ZrW2Mo5 (I4/mmm), cell parameters taken from TaW2Mo5
functional: PBEsol
remark: without LO-TO splitting
highest zone-center phonon frequency: 275 cm-1

Ag2GeSSe2 (Imm2)
functional: r²SCAN
volume: 24 Å³/atom

Ti2N2O (C2/m)
functional: HSE06
calculated smallest direct gap: 1.745 eV

MgRhNi2C (P4/mmm)
functional: r²SCAN
formation energy: -0.2 eV/atom

HfSnS2Se2 (Pm)
functional: r²SCAN+rVV10
lowest optical phonon at the zone centre (negative if imaginary): 52.51 cm⁻¹

rock-salt magnesium selenide (Fm-3m), -2.25% [111] uniaxial strain, lateral dimensions fixed
functional: LDA
energy relative to the unstrained cell: 4.485 meV/atom
uniaxial stress, positive in tension: -3.045 GPa

ordered AlP0.5As0.5 (C2/m), cell parameters taken from Ga2PAs
functional: TPSSh
calculated band gap: 0.9 eV

HfCr5Ga2 (P-4m2)
functional: r²SCAN
remark: doubtful: the reference from which the result counts may be unsound
formation energy: 0.2 eV/atom

alpha-PbO2-type GeO2 (Pbcn)
functional: PBEsol
volume: 9 Å³/atom
lab value: GeO2 (P42/mnm): volume = 9.20 Å³/atom (diffraction)

MgCdZnO3 (Cm)
functional: PET-OMAD-S (machine-learned potential)
lowest optical phonon at the zone centre (negative if imaginary): 86.55 cm⁻¹
mean lattice thermal conductivity at 300 K: 14.88 W/(m K)
mean lattice thermal conductivity at 300 K with a single isotope of each element: 15.51 W/(m K)

LiAgAl2Se4 (I-42m)
functional: r²SCAN+rVV10
volume: 23 Å³/atom

BaRhZn2 (R3m)
functional: PBEsol
elastic constant C13: 23.92 GPa
elastic constant C33: 84.29 GPa
elastic constant C44: 10.57 GPa
Drude plasma energy (mean over directions): 3.554 eV
Drude plasma energy (in the basal plane): 4.047 eV
Drude plasma energy (along c): 2.264 eV

ordered W0.5Mo0.5Pt (P4/mmm)
functional: PET-OMAD-S (machine-learned potential)
remark: without LO-TO splitting
highest zone-center phonon frequency: 194 cm-1

beta-LiAl (Fd-3m), +2.25% biaxial strain in the (110) plane, other dimensions held
functional: BLYP
density of states within about 0.2 eV of the Fermi level: 0.182 states/eV per atom
mean Fermi velocity: 5.363 10⁵ m/s
energy relative to the unstrained cell: 5.280 meV/atom
mean in-plane stress, positive in tension: 2.190 GPa

ordered In0.75Ga0.25Sb (I-42m)
functional: r²SCAN
lowest optical phonon at the zone centre (negative if imaginary): 44.07 cm⁻¹

ordered Si0.1Ge0.9 (I-4m2), under uniaxial strain of -0.8% in the [110] direction
functional: PET-OMAD-S (machine-learned potential)
remark: without LO-TO splitting
highest zone-center phonon frequency: 381 cm-1

LaY3Sb2Se2 (Pm), under biaxial strain of -1.5% in the (100) plane, other dimensions fixed
functional: PBEsol
lowest optical phonon at the zone centre (negative if imaginary): 64.04 cm⁻¹

Ba3In2Zn (P4/mmm)
functional: AM05
calculated band gap: 0.0 eV

YGaO2Se (P4mm)
functional: PBEsol
volume: 16 Å³/atom

HfNi5 (Cmmm), under biaxial strain of +3% in the (100) plane, other dimensions fixed
functional: r²SCAN
mean distance to the nearest neighbour: 2.532 Å
shortest distance from Hf to its first shell of neighbours: 2.620 Å
longest distance from Hf to its first shell of neighbours: 2.692 Å

Sr4BiTeSBr (I-4m2)
functional: HSE06
calculated smallest direct gap: 1.713 eV

ZrCoBi (F-43m)
functional: PBEsol
lowest optical phonon at the zone centre (negative if imaginary): 178.9 cm⁻¹
mean lattice thermal conductivity at 300 K: 17.75 W/(m K)
mean lattice thermal conductivity at 300 K with a single isotope of each element: 18.09 W/(m K)
lab value: thermal conductivity = 9 W/(m K) (polycrystal, 295 K, less the electrons' part)

Nb5Mo3 (Cmmm)
functional: PBEsol
volume: 17 Å³/atom

AlPdAu6 (I4/mmm)
functional: LDA (VWN)
density of states within about 0.2 eV of the Fermi level: 0.306 states/eV per atom